When Al2Ga2Rh3RuTa4 (#44) is calculated with HISS, the calculated band gap is 0.00 eV.

We ran LDA on stannite CdCu2GeSe4 and found that its calculated band gap is 0.00 eV. In the lab, it shows a band gap of 1.29 eV (α, stannite type).

When FeVNb2 (#123) is calculated with HSE06, the calculated band gap is 0.00 eV.

We ran HSE06 on wurtzite InAs and found that its calculated band gap is 0.40 eV. Experiment gives InAs (wurtzite, P63mc) a band gap of 0.48 eV (nanostructure, 10 K, polarized photocurrent spectroscopy).

When the (100) surface of Pb2Pt (#140) (10.5 Å film) is calculated with rev-vdW-DF2, the calculated band gap is 0.00 eV.

When the (110) surface of AgPdSc2 (#225) (9.4 Å film) is calculated with r2SCAN, the calculated band gap is 0.00 eV.

We ran HSE06+D3(BJ) on a sheet of Bi2Sb4Se3Te6 (Cm) (2 layers) and found that its calculated band gap is 0.80 eV.

When the (110) surface of HfRu2Ge (Fm-3m) (6.6 Å film) is calculated with HSE06, the calculated band gap is 0.00 eV.

When the (110) surface of Al2CS (#122) (5.3 Å film) is calculated with r2SCAN, the calculated band gap is 1.27 eV.

When the (001) surface of Co4InO8 (F-43m) (8.1 Å film) is calculated with LDA+U, the calculated band gap is 0.00 eV.

We ran PBEsol+DMFT on Mn3Ge (#225) and found that its calculated band gap is 0.00 eV. Experimentally, Mn3Ge (phase not stated) has a band gap of 0 eV (a metal, no gap).

We ran DSH on MgCa2Te2S (#71) and found that its calculated band gap is 3.19 eV.

When AlV2C (#160) is calculated with HSE06, the calculated band gap is 0.00 eV. Experiment gives AlV2C (MAX phase) a band gap of 0 eV (metallic, no gap).

When Pt3CoFe2 (#10) is calculated with HSE06, the calculated band gap is 0.00 eV.

We ran HSEsol on the (0001) surface of Pd (R-3m) (6.8 Å film) and found that its calculated band gap is 0.00 eV. When bulk Pd (Fm-3m) is measured, the band gap is 0 eV (a metal, no gap).

We ran r²SCAN+rVV10 on AlIr2NbCa (#119) and found that its calculated band gap is 0.00 eV.

We ran HISS on the (001) surface of Hf2V2C3 (C2/m) (5.0 Å film) and found that its calculated band gap is 0.00 eV.

When the (001) surface of VHfGe (#129) (7.2 Å film) is calculated with MS0, the calculated band gap is 0.00 eV.

When the (001) surface of Mo3VNb (#63) (6.6 Å film) is calculated with PBEsol, the calculated band gap is 0.00 eV.

We ran LDA on tetragonal GaAgS2 and found that its calculated band gap is 0.81 eV. When GaAgS2 (I-42d) is measured, the band gap is 2.7 eV (300 K, thermal gap).

When a sheet of ordered Sb2SSe0.5Te1.5 (#8) (2 layers) is calculated with LDA (remark: doubtful: the gap is so narrow that the bands may be crossed or inverted), the calculated band gap is 0.08 eV.

When the (110) surface of AlZnTi3 (#63) (7.6 Å film) is calculated with HSE12, the calculated band gap is 0.00 eV.

We ran r²SCAN+SOC on the (110) surface of VCrIrSi (F-43m) (4.1 Å film) (remark: doubtful) and found that its calculated band gap is 0.00 eV.

When a sheet of AlSe (#186) (1 layer) is calculated with HSE06@PBE, the calculated band gap is 2.71 eV.